Computed values

| compound | symmetry | lab value | theory | result |
|---|---|---|---|---|
| uranyl molybdate (UMoO₆) | P2₁/c | - | r2SCAN meta-GGA | electron effective mass 30.00 m_e |
| MoCo₂Ru | P4/mmm | - | r2SCAN meta-GGA | unscreened Drude plasma frequency ħω_p 5.72 eV; smallest principal Drude plasma energy ħω_p 5.65 eV; lowest plasmon excitation energy 9.61 eV; plasmonic quality factor −ε1/ε2 at 633 nm 0.08; solar-weighted absorptance of an optically thick sample 31 %; visible transmittance T_vis at a film thickness of 10 nm 8 % |
| Sr4LaMn5O13 | P2/m | - | r²SCAN+U | minimum manganese–oxygen bond distance d_min 1.86 angstrom; minimum strontium–oxygen bond distance d_min 2.61 angstrom; minimum lanthanum–oxygen bond distance d_min 2.64 angstrom |
| TiNb₁₁ | Cmmm | - | r2SCAN meta-GGA | Ti-3d N(EF) per eV per Ti atom 1.96; Nb-4d N(EF) per eV per Nb atom 1.23 |
| Sr₂Ag₃AuSn₄ | P4̄m2 | - | r2SCAN meta-GGA | wavelength of the dip in reflectivity 540 nm; dip reflectance 36 % |
| Mo6Mn6P7 | P-6 | - | r2SCAN meta-GGA | net magnetic moment μ 0.00 μ_B/atom |
| La₆PtTe₅ | C2/m | - | r²SCAN+rVV10 | N(EF) with SOC 0.50 per eV per atom |
| YPa₄S₅ | I4/m | - | r2SCAN meta-GGA | net magnetic moment μ 0.08 μ_B/atom |
| BaZnGeSe₄ | Ama2 | band gap 2.46 eV (powder) | r²SCAN+rVV10 | calculated energy gap 1.82 eV |
| Ti₂NbBi | P4/mmm | - | r2SCAN meta-GGA | N(EF) with SOC 0.75 per eV per atom |
| C12H21N2NaS | P-1 | - | r²SCAN+rVV10 | elastic stiffness C24 0.6 GPa; elastic stiffness C25 -1.6 GPa; elastic stiffness C26 1.1 GPa; elastic stiffness C34 -0.3 GPa; elastic stiffness C35 2.3 GPa; elastic stiffness C36 -0.9 GPa |
| ZnNbF₆ | P1̄ | - | r2SCAN meta-GGA | G-modulus 17.9 GPa; modulus of elasticity 41.4 GPa; Poisson's ratio 0.16; crystallographic density Dx 4.13 g/cm3; bulk modulus 15.2 GPa; Ranganathan–Ostoja-Starzewski anisotropy index 5.4 |